At the HISS level, CH4 (C2/c) (at 8 GPa) shows a theoretical smallest direct gap of 10.89 eV. At the DFT-r2SCAN level, La2Rh4CuNiB2 (I4/mmm) shows an E_f of -0.54 eV/atom. At the DFT-PBEsol level, Y2HfIn3 (P4/mmm) (on the lattice of Sc2HfIn3) shows a near-Fermi-level density of states (DOS, window half-width ≈ 0.2 eV) of 0.811 states/eV per atom, a Drude plasma energy ħω_p averaged over directions of 4.223 eV, a free-carrier plasma energy in the ab plane of 4.726 eV, a ħω_p,c of 2.973 eV, a directionally averaged resistivity–mean free path product of 12.78 10⁻¹⁶ Ω m² and an ab-plane ρ × λ of 10.04 10⁻¹⁶ Ω m². At the HISS level, Lu₂ZrIn (P4/mmm) (lattice fixed to that of Sc₂ZrIn) shows a min. optical phonon freq. at Γ (imag. as negative) of 95.60 1/cm. At the DFT-r2SCAN level, NbCo₂Zn (Fm3̄m) ((001) biaxial strain, ε = +1.2%) (remark: without LO-TO splitting) shows a highest phonon wavenumber at q = 0 (without LO–TO splitting) of 230 1/cm. According to MACE-MPA-0 (machine-learned potential), Cd4Se3Te (Cm) has a min. optical phonon freq. at Γ (imag. as negative) of 33.17 1/cm. At the DFT-PBEsol level, ZrV2B6 (P6/mmm) shows a min. optical phonon freq. at Γ (imag. as negative) of 254.6 1/cm, an ab-plane electron-phonon resistivity at 300 K of 10.86 uOhm cm, a ρph(300 K) along c of 9.400 uOhm cm, an electron-phonon coupling constant λ of 0.291 and an electron mean free path at 300 K of 10.03 nm. At the DD-r²SCANH+SOC level, K₃In₂GaO₆ (C2/m) shows a theoretical band-gap energy of 5.29 eV. According to DFT-HSE06, KRb₃Sr₄Bi₄ (I4mm) ((001) biaxial strain, ε = +2.4%) (remark: without LO-TO splitting) has a highest phonon wavenumber at q = 0 (without LO–TO splitting) of 140 1/cm. At the DFT-PBEsol level, Y2ZrRh3 (P-3m1) shows a near-Fermi-level density of states (DOS, window half-width ≈ 0.2 eV) of 0.659 states/eV per atom, a Voigt–Reuss–Hill shear modulus of 35.59 GPa, a Young's modulus (Voigt–Reuss–Hill average) of 98.07 GPa, a C11 of 191.6 GPa, a C12 of 116.5 GPa and a C13 of 104.7 GPa. At the DFT-r2SCAN level, Mo₅W₃ (P4/mmm) (lattice fixed to that of Ta₅W₃) shows a near-Fermi-level density of states (DOS, window half-width ≈ 0.2 eV) of 0.496 states/eV per atom. At the LDA+U level, AlAsO₄ (F4̄3m) shows an atomic volume of 19.9 Å³ per atom. Measurements on AlAsO4 (P3121) find a volume of 13.63 Å³/atom (293 K, diffraction).